DFT results

- ScZnAlO₄ (space group #160): PBE formation enthalpy -2.79 eV per atom
- hafnium zirconate (HfZrO₄) (space group #115): vdW-DF (remark: without LO-TO splitting) maximum zone-center phonon frequency (no LO-TO splitting) 633 cm⁻¹
- ZrO2 (space group Pca21): HSE06@PBE computed minimum vertical band gap 6.038 eV [experimental value: ZrO2 (monoclinic, P21/c): smallest direct gap 5.3 eV (electron energy loss spectroscopy)]
- W₂Mo₅N₇ (space group #187), ε_biax = +2% in the (0001) plane: PET-MAD-S 1.6 (machine-learned potential) V/N 10.4 Å³ per atom
- MgCo₂O₃ (space group #36): PBEsol computed band gap Eg 0.00 eV
- rutile magnesium difluoride (space group #136): PBEsol ε(0) 5.4 [experimental value: static permittivity 5.1 (ceramic, hot-pressed)]
- HfZr₃N₄ (space group #12), uniaxial strain ∥ [100]: +2.4%: PBEsol longest Hf bond length in the first coordination shell 2.285 angstrom, strain averaged over the two transverse directions -0.680 %
- Ga₅N₂P₂As (space group #160), uniaxial strain ∥ [0001]: +1%: PBE V/N 17.8 Å³ per atom
- HfW₂Ge₃Si₃ (space group #107): PET-OMat-S (machine-learned potential) c44 133.9 GPa, νH 0.220, longitudinal wave velocity of the polycrystalline aggregate 5.499 km/s, polycrystalline transverse sound velocity 3.296 km/s, elastic-constant Debye temperature TD 437.1 K
- SiGe₅Sb₈ (space group #6): LDA V/N 31.9 Å³ per atom
- VPt₂S₆, two-dimensional crystal: MACE-MPA-0 (machine-learned potential) formation enthalpy -0.44 eV per atom
- KScTi₂O₆ (space group #25), at 5 gigapascals: SevenNet-l3i5 (machine-learned potential) V/N 12.2 Å³ per atom
- PtTe (space group R-3m): LDA density of states N(E) averaged over approximately EF ± 0.2 eV 0.492 states/eV per atom, average Fermi velocity 7.824 10⁵ m/s
- rock-salt GaN (space group Fm-3m): LDA bulk modulus 244 GPa [experimental value: bulk modulus 208 GPa (NaCl type, bulk material, high-pressure phase, high-pressure X-ray diffraction)]
- CaLa2HfZn4 (space group R-3m), +2% uniaxial strain along [0001]: SCAN density of states N(E) averaged over approximately EF ± 0.2 eV 0.934 states/eV per atom
- Ba₂ZrTiO₆ (space group #123), ε_biax = -1% in the (110) plane: PET-OMAD-S (machine-learned potential) V/N 13.4 Å³ per atom
- Ga3AlAs4 (space group P3m1): GFN1-xTB (tight binding) (remark: without LO-TO splitting) maximum zone-center phonon frequency (no LO-TO splitting) 329 cm⁻¹
- Ta2NbCN2 (space group Pm): PBEsol density of states N(E) averaged over approximately EF ± 0.2 eV 0.219 states/eV per atom
- BiSbSe₂Te (space group #160): GW (G0W0@PBE) computed band gap Eg 0.57 eV [experimental value: BiSbSe2Te (phase not stated): band gap 0.3 eV (single crystal, approximate, bulk gap of topological insulator)]
- CdPbBi₂ (space group #115), at 2 gigapascals: PBE cell length a 4.837 angstrom, c-axis lattice parameter 6.666 angstrom, ρ_calc 7.852 g cm⁻³, mean nearest-neighbour (NN) spacing 2.902 angstrom, mean distance between the bismuth site and the 4 closest atoms 2.939 angstrom
- Hf₄BNS₂ (space group #164): r²SCAN (remark: doubtful: it includes the strain energy of another functional's geometry) formation enthalpy -1.55 eV per atom
- Mg₂CdZn₂O₅ (space group #160), uniaxial strain ∥ [0001]: -3%: PET-OMAD-S (machine-learned potential) V/N 12.5 Å³ per atom
- YNi₂Si₂ (space group #139), at the lattice parameters of YPd₂Si₂: PBEsol density of states N(E) averaged over approximately EF ± 0.2 eV 0.680 states/eV per atom, Drude ħω_p (rms average over x, y and z) 4.594 eV, unscreened plasma energy in the basal plane 4.262 eV, free-carrier plasma energy in the c direction 5.195 eV, product of resistivity and electron mean free path, averaged over directions 12.07 10⁻¹⁶ Ω m², product of resistivity and electron mean free path in the ab plane 13.00 10⁻¹⁶ Ω m²
- Hf₂SSe₃, two-dimensional crystal: PBEsol (remark: doubtful) electron band mass 0.33 m_e
- TiTa₂NbC₄ (space group #65), ε_biax = +1.6% in the (001) plane: PBE density of states N(E) averaged over approximately EF ± 0.2 eV 0.320 states/eV per atom, E(ε) − E(0) 10.66 meV atom⁻¹, average of the two in-plane principal stresses (tension taken as positive) 9.678 GPa
- Ge₅SiN₈ (space group #82): PBE0@PBE computed band gap Eg 4.28 eV
- V₂NbN₃ (space group #164): r²SCAN (remark: doubtful: it includes the strain energy of another functional's geometry) formation enthalpy -1.14 eV per atom
- Sn2GeSi (space group Pmm2): PBEsol longest Sn bond length in the first coordination shell 2.764 angstrom
- SnSi₃C₂Ge₂ (space group #35): rev-vdW-DF2 (remark: doubtful: it includes the strain energy of another functional's geometry) formation enthalpy 0.38 eV per atom
- SnMoS₄ (space group #10): rev-vdW-DF2 V/N 20.6 Å³ per atom
- SrAl₂TiO₆ (space group #121): PBE (remark: doubtful: it includes the strain energy of another functional's geometry) formation enthalpy -2.78 eV per atom
- β-SnSe (space group Cmcm): LDA V/N 25.5 Å³ per atom [experimental value: SnSe (Fm-3m): volume 27.27 Å³/atom (diffraction)]